First-principles data

monoclinic SiSn(010) surface in Cm, H-terminated 6.3 Å slab | GGA-PBEsol | CBM depth below vacuum 3.5 eV
α-GaN(10-10) surface, 11.0-Å-thick slab | r2SCAN+rVV10 | CBM depth below vacuum 4.0 eV; vs observed: electron affinity = 4.06 eV ((10-10) face, scanning tunnelling spectroscopy in vacuum)
β-MgCl2 in P-3m1, sheet, 2 layers | r²SCAN | computed electronic band gap 6.6 eV; vs observed: bulk MgCl2 (R-3m): band gap = 9.2 eV
LiNbO3-type LiTaO3(11-20) surface, 10.3-Å-thick slab | GGA-PBEsol | surface energy 1.3 J m⁻²
β-Sn3N4(0001) surface in P63/m, 3.4-Å-thick slab | GGA-PBEsol | valence band maximum below the vacuum level 6.1 eV; vs observed: Sn3N4 (Fd-3m): ionisation energy = 5.9 eV (film)
cubic GaSb(110) surface, 13.0-Å-thick slab | r²SCAN | CBM depth below vacuum 4.0 eV; vs observed: electron affinity = 4.06 eV (single crystal, (110) face, photoelectric threshold minus gap)
hexagonal ScAuGe in P63mc, neutral Sc_Ge, 36-atom supercell, referenced to the pure elements | GGA-PBEsol | E_f 2.0 eV
B2 NiAl in Pm-3m, (110) surface, 4.1 Å film | GGA-PBE | DOS within ~0.2 eV of EF 0.696 states/eV per atom
rhombohedral MgZn3SnSiO8 in R3m | GGA-PBEsol | volume per atom 11 Å3/atom
monoclinic Hf5C2N3 in C2/m | rSCAN | DOS within ~0.4 eV of EF 0.211 states/eV per atom
monoclinic CaMg2I6 in C2/m, 2D sheet, 2 monolayers | HSE03 | computed smallest direct gap 4.455 eV
monoclinic Si2GeN4(010) surface in P21/m, 7.5-Å-thick slab | MS2 (remark: doubtful: it includes the strain energy of another functional's geometry) | surface energy 2.6 J m⁻²
orthorhombic HfSiO4(010) surface in Cmmm, 9.8-Å-thick slab | GGA-PBEsol | surface energy 1.5 J m⁻²
Ni2PClBr2 in Pmm2, sheet, 1 layer | PBE+D3(BJ) (remark: doubtful) | workfunction 5.6 eV
monoclinic In5P2AsSb2(010) surface in Cm, 8.7-Å-thick slab | PBE+D3(BJ) | CBM depth below vacuum 3.6 eV
C16 Zr2Ni(101) surface in I4/mcm, 6.0-Å-thick slab | r²SCAN | workfunction 3.5 eV